- spinel Sn3N4 (space group Fd-3m): HSE06@PBE calculated energy band gap 1.2 eV [experiment: band gap = 1.55 eV (γ, spinel)]
- ordered Cd0.5Zn0.5Te (space group P3m1), under biaxial strain of +1.5% in the (0001) plane: HSE06@PBE calculated energy band gap 1.3 eV
- 2H-CSi (space group P6_3mc), input structure: wurtzite (B4): GW (G₀W₀@PBE) calculated energy band gap 3.1 eV [experiment: band gap = 3.2 eV (2H)]
- MnO6Se2 (space group P2_1/c), -1.5% [001] uniaxial strain: r²SCANh calculated energy band gap 2.8 eV
- anatase-type O2Sn: GW (G₀W₀@PBE) calculated energy band gap 2.7 eV [experiment: O2Sn (phase not stated): band gap = 3.5 eV (approximate value, undoped n-type)]
- GeO8SiSn2 (space group Pm): SCAN calculated energy band gap 2.1 eV
- ordered WS0.5Se1.5 (space group P3m1), +1% [1-100] uniaxial strain: GFN1-xTB (tight binding) calculated energy band gap 1.4 eV
- ordered InP0.5As0.5 (space group P-4m2), +2% [001] uniaxial strain: HSE06 calculated energy band gap 0.6 eV
- GaSi (space group Fm-3m): PBE calculated energy band gap 0.0 eV
- ThCr2Si2-type As2BaRh2, -1% [100] uniaxial strain: PW91 calculated energy band gap 0.0 eV
- Ba2PbSnO6 (space group Fm-3m): PBEsol calculated energy band gap 0.0 eV
- MgGeN2 (space group P3m1), -1% biaxial strain in the (0001) plane: PBE calculated energy band gap 0.2 eV [experiment: MgGeN2 (Pna21): band gap = 4.28 eV (film, optical transmittance)]
- 1T-HfS2: r2SCAN calculated energy band gap 1.0 eV [experiment: band gap = 2.06 eV (an indirect gap, at 20 K, by optical transmittance and thermoreflectance, on a single crystal)]
- ordered ZnSe0.5Te0.5 (space group R3m), P = 3 GPa: PW91 calculated energy band gap 0.7 eV [experiment: ZnSe0.5Te0.5 (alloy, F-43m) at ambient pressure: band gap = 2.3 eV]
- Cd3MgS2Se2 (space group Cm): PW91 calculated energy band gap 1.1 eV
- chromium iron aluminum antimonide (CrFeAlSb) (space group P2_1): PBE calculated energy band gap 0.0 eV
- PbFCl-type OSZr, under biaxial strain of -1% in the (001) plane: LDA calculated energy band gap 0.5 eV
- 2H-Se2W, (0001) biaxial strain, ε∥ = -3%, ε⊥ = 0: HSE06 (remark: doubtful: the step to a band edge, which was taken from another method's bands, may not hold here) calculated energy band gap 1.3 eV [experiment: unstrained Se2W (2H, P63/mmc): band gap = 1.3 eV (time-resolved ARPES)]
- calcium beryllium arsenide (CaBe2As2) (space group P-3m1): GW (G₀W₀@PBE) calculated energy band gap 1.4 eV
- HgZnS2 (space group P63mc), +2.25% shear strain between [1-100] and [0001]: HSE06@PBE calculated energy band gap 1.4 eV
- Sc3GaN4 (space group P4/mmm): GW (G₀W₀@PBE) calculated energy band gap 1.2 eV
- Mo2S7SeW2 (space group Pm), under biaxial strain of -0.8% in the (001) plane: HSE06@PBE calculated energy band gap 1.4 eV
- In2GaP3 (space group Imm2), on the lattice of In2GaAs3: PBEsol calculated energy band gap 0.2 eV
- La2WO6 (space group I-42m): HSE06@PBE calculated energy band gap 5.8 eV